Calculated properties

* magnetoplumbite (PbFe12O19): r2SCAN, corrected for spin-orbit coupling ΔH_f -1.63 eV per atom
* alpha-Al2O3 (space group R-3c, rhombohedral): r2SCAN+rVV10 ΔH_f -3.37 eV per atom [expt.: formation enthalpy = -1675.7 kJ/mol, or -3.4735 eV/atom (α)]
* NbSbO4 (space group Pna21, orthorhombic): PBE0 ΔH_f -2.18 eV per atom
* Pb4Ga4GeS12 (space group P-421c, tetragonal): HSEsol ΔH_f -0.68 eV per atom
* orthorhombic PbBr2: rVV10 ΔH_f -0.93 eV per atom [expt.: formation enthalpy = -66.2 kcal/mol, or -0.957 eV/atom (PbCl2 type, 298 K)]
* orthorhombic CsPbBr3 (space group Pnma): AM05 ΔH_f -1.28 eV per atom
* BN (space group F-43m, cubic): SCAN ΔH_f -1.36 eV per atom [expt.: formation enthalpy = -266.1 kJ/mol (cubic (c-BN), 298 K)]
* La4Cu6MnS10 (space group P-1, triclinic): vdW-DF3-opt2 ΔH_f -1.28 eV per atom
* eulytite (Bi4Si3O12): r2SCAN+rVV10 ΔH_f -2.23 eV per atom
* FeB-type TiSi (space group Pnma, orthorhombic): PET-OMATPES (a learned potential that was trained on r2SCAN), at its own relaxed structure and not DFT's ΔH_f -0.79 eV per atom [expt.: formation enthalpy = -164.6 kJ/mol (298 K)]
* demicheleite-(Br) (BiSBr): rev-vdW-DF2 ΔH_f -0.59 eV per atom [expt.: formation enthalpy = -168.2 kJ/mol (powder, 298 K, decomposition pressure measurements)]
* monoclinic ZrO2: BLYP ΔH_f -3.57 eV per atom [expt.: formation enthalpy = -1101 kJ/mol (monoclinic)]